Computed values

We ran PBE0@PBE on zinc-blende gallium nitride and found that its computed width of the largest electronic gap close to EF is 3.700 eV and its computed E_gap (HOMO-LUMO) is 3.700 eV. Experiment gives it a band gap of 3.3 eV (zincblende, 0 K, direct).

We ran LDA on a NaMoO2(11-20) slab [R-3m] (4.2-Å-thick slab) and found that its computed band gap is 0.0 eV.

We ran TPSS on a neutral antimony vacancy (V_Sb) (next to 3 Al and 1 Ga) in Ga2AlPSb2 [P3m1] (24-atom simulation cell) and found that its density of states N(E) averaged over approximately EF ± 0.4 eV is 0.132 states/eV per atom.

When a Pt2GeSi(010) slab [Pmc2_1] (12.2-Å-thick slab) is calculated with PBE, the work function is 4.6 eV.

We ran PET-OMAD-S (machine-learned potential) on neutral tellurium on the titanium site (Te_Ti) in ZrTi2SnTe8 [P2/m] (relative to the pure elements, supercell of 24 atoms) (remark: doubtful: it includes the strain energy of another functional's geometry) and found that its formation energy is 2.6 eV.

When a neutral titanium vacancy (V_Ti) in ZrTiNbN3 [Imm2] (30-atom simulation cell) is calculated with r2SCAN, the average displacement of first-nearest-neighbor atoms away from the defect site is 0.123 Å and the largest atomic shift in the host crystal is 0.173 Å.

We ran PBE on chlorine replacing oxygen (Cl_O) in cubic rhenium trioxide (1 of 24 replaced) (remark: doubtful: it includes the strain energy of another functional's geometry) and found that its ΔE_sub is 3.1 eV.

We ran r2SCAN on a LaAu(010) slab [Cmcm] (17.0-Å-thick slab) and found that its work function is 2.7 eV.

We ran SevenNet-l3i5 (machine-learned potential) on the (11-20) surface of NiAs-type CrSb [P63/mmc] (6.0 Å film) and found that its surface formation energy is 1.1 J m⁻².

We ran PBE on a neutral carbon vacancy (V_C) (site 3 of 4) in Si5C4Ge [Cm] (30-atom simulation cell) and found that its density of states N(E) averaged over approximately EF ± 0.4 eV is 0.111 states/eV per atom.

We ran PET-OMat-S (machine-learned potential) on neutral hafnium on the germanium site (Hf_Ge) (site 2 of 2) in HfZrGe2O8 [I-4] (relative to the pure elements, supercell of 24 atoms) and found that its formation energy is -5.1 eV.

We ran PBEsol on NiAs-type titanium monosulfide and found that its volume is 14 A^3/atom. When it is measured, the volume is 15.18 Å³/atom (diffraction).

We ran optB88-vdW on the (010) surface of Ta2O5 [Cmmm] (19.7 Å film) and found that its computed band gap is 1.0 eV. When bulk Ta2O5 (phase not stated) is measured, the band gap is 4.0 eV (approximate).

When a neutral native aluminum interstitial (Al_i) in InAlPAs [R3m] (relative to the pure elements, supercell of 28 atoms) is calculated with PBE, the formation energy is 2.8 eV.

We ran PBEsol on NaLiY2Se4 [C2/m] and found that its enthalpy of formation is -1.7 eV per atom.

When S substituting for P in NaSnP [Cmc21] (under +1% of biaxial strain in the (10-10) plane (on the ordered crystal's own axes), 1 in 8) is calculated with SCAN (remark: doubtful: it includes the strain energy of another functional's geometry), the ΔE_sub is -0.4 eV.

We ran PBEsol on the (110) face of sinoite (disilicon dinitride oxide) (14.1-Å-thick slab) and found that its mean distance to the closest neighbouring atom is 1.661 Å, its height difference between the highest and lowest nuclei in the film is 12.53 Å and its minimum nearest-neighbour distance is 1.608 Å.

We ran revTPSS on a zinc-blende hafnium carbide(110) slab (3.6-Å-thick slab) (remark: doubtful: it includes the strain energy of another functional's geometry) and found that its surface formation energy is 2.0 J m⁻². As measured, HfC (phase not stated) has a mean surface energy of 2.13 J/m² (1723 K, multiphase equilibrium).

We ran PBEsol on a rock-salt tantalum carbide(110) slab [Fm-3m] (6.3-Å-thick slab) and found that its density of states N(E) averaged over approximately EF ± 0.2 eV is 0.353 states/eV per atom.

We ran LAK on bismuth replacing tin (Bi_Sn) in cubic K2Sn2O3 (1 of 8 replaced) (remark: doubtful: it includes the strain energy of another functional's geometry) and found that its ΔE_sub is 2.2 eV.

When GeSi2 [P-1] is calculated with r2SCAN, the lattice parameter along the a axis is 3.898 Å, the b-axis length is 6.753 Å and the cell length c is 10.30 Å.

When a (100) film of Fe2Ni3 (about 7 Å thick ({211} on the underlying cubic axes), with Pd for the outermost Ni) is calculated with r2SCAN, the work function is 4.4 eV.

We ran PBE on a neutral In vacancy in wurtzite InP [P63mc] (36-atom cell, In-rich) (remark: doubtful) and found that its formation energy is 4.1 eV.

We ran HSE06 on a two-dimensional structure of Sn2SO (remark: doubtful: it includes the strain energy of another functional's geometry) and found that its alloy formation energy referenced to the corresponding SnO and SnS sheets is 110.8 meV atom⁻¹.